Simulation summary

* CdZnSi2SbP3 in P1: PBEsol atomic volume 21.7 Å³ per atom
* NaCl-type strontium oxide, (001) biaxial strain, ε = -0.8%: PET-OMat-S (machine-learned potential) atomic volume 17.4 Å³ per atom; vs expt.: unstrained SrO (Fm-3m): volume = 17.18 Å³/atom (diffraction)